When hexagonal C2NaY3 (P6_3/mmc) is calculated with r²SCAN, the energy of formation is -0.34 eV/atom. We ran r²SCAN+rVV10 on monoclinic Ac3BiS3 (Cc) and found that its calculated band gap is 1.08 eV. Experimentally, KMgBi (P4/nmm) has a thermal conductivity of 3.4 W/(m K) (single crystal, in the basal plane, 300 K, steady-state heater and sink). When KMgBi (P4/nmm) (temperature: 300) is calculated with r²SCAN, the lattice thermal conductivity in its best direction at 300 K by the Boltzmann equation in r2SCAN is 3.72 W/(m K), the mean lattice thermal conductivity with one isotope of each element at 300 K by the Boltzmann equation in r2SCAN is 2.86 W/(m K), the share of the heat-carrying phonons' scattering that is by four-phonon collisions at 300 K by the Boltzmann equation in r2SCAN is 9.0 %, the free path beyond which half of the heat is carried at 300 K by the Boltzmann equation in r2SCAN is 32.4 nm, the lattice thermal conductivity along a at 300 K by the Boltzmann equation in r2SCAN is 3.72 W/(m K) and the lattice thermal conductivity along b at 300 K by the Boltzmann equation in r2SCAN is 3.72 W/(m K). When hexagonal BLa12Ru36Si23 (P-6m2) is calculated with r²SCAN, the density is 8.31 g/cm³, the energy above competing phases is 97 meV/atom, the cohesive energy is 6.06 eV/atom and the states at Fermi level is 0.26 per eV per atom. We ran HSE on monoclinic Ca7O10Sc2 (C2/m) and found that its calculated least direct gap is 5.45 eV. When La2AlN3 (C2/c) is calculated with r²SCANh, the volume is 15.3 Å³/atom. When the (31-4) surface of Ac4Mg7Ge6 (C2/m) is calculated with r²SCAN, the surface energy is 0.80 J/m2. When tetragonal Al4SnTe4 (I-4) is calculated with r²SCAN+rVV10, the energy of formation is -0.40 eV/atom. We ran r²SCAN+rVV10 on monoclinic B2Br4CdDy3FH8O2 (Pm) and found that its electrons' distance to the next band at their edge is 0.31 eV, its holes' least distance to the next band, among the states near their edge is 0.00 eV, its hole mass in the lightest direction is 1.73 mₑ, its distance from the holes' edge to the other spin's is 0.00 eV and its holes' distance to the next band at their edge is 0.02 eV. We ran r²SCAN on the (100) surface of triclinic As5Mg2Sn2Tl (P1) and found that its surface energy is 0.64 J/m2. We ran r²SCAN on the (011) surface of orthorhombic N2TaY (Pnma) and found that its surface energy is 1.92 J/m2. When the (151) surface of Pd2Ag4Sn (Cmmm) is calculated with r²SCAN+rVV10, the work function is 4.50 eV.